Computed values

## Hf2LaKO6 in P4/mmm, No. 123
MACE-MPA-0+D3(BJ) (machine-learned potential) results
remark: without LO-TO splitting
ω_max(Γ): 787 cm^-1

## β-tellurium(VI) oxide, applied [0001]–[11-20] shear of +1.12%
PBEsol results
average nearest-neighbor distance: 1.932 Å
shortest O nearest-neighbour distance: 1.929 Å
longest O bond length in the first coordination shell: 1.939 Å

## Ta2NbC3 in P-3m1, No. 164
r²SCAN results
cell volume per atom: 11.2 Å3/atom

## InPd2Sb in Pmma, No. 51
LDA results
computed energy band gap: 0.00 eV

## Ta3VN4O4 in Cm, on the lattice of Ta3NbN4O4
rSCAN results
computed direct gap E_g,dir: 1.468 eV

## MgGeCSe in R3m
MACE-MPA-0 (machine-learned potential) results
lowest zone-center optical phonon frequency (negative if imaginary): 85.98 cm^-1

## PtZrS2Se2, ultrathin sheet
GFN1-xTB (tight binding) results
computed direct gap E_g,dir: 0.738 eV

## InGaO3 in R3c, +1.5% biaxial strain in the (11-20) plane
PET-MAD-S 1.6+D3(BJ) (machine-learned potential) results
cell volume per atom: 11.1 Å3/atom
experiment: unstrained InGaO3 (P63/mmc): volume = 11.42 Å³/atom (diffraction)

## half-Heusler hafnium nickel stannide
HSE06 results
computed energy band gap: 0.50 eV
experiment: band gap = 0.22 eV (half-Heusler, approximate, undoped)

## Hf3Ge3N8 in P-6, No. 174
r²SCAN+rVV10 results
computed direct gap E_g,dir: 2.006 eV

## PdCo3GeSi3 in R3, No. 146, -3.6% uniaxial deformation along [0001]
MACE-MPA-0 (machine-learned potential) results
cell volume per atom: 11.8 Å3/atom

## fluorite-type stannic oxide
PBE+D3(BJ) results
remark: doubtful: it includes the strain energy of another functional's geometry
relative energy vs. the P3221 polymorph: -278.7 meV/atom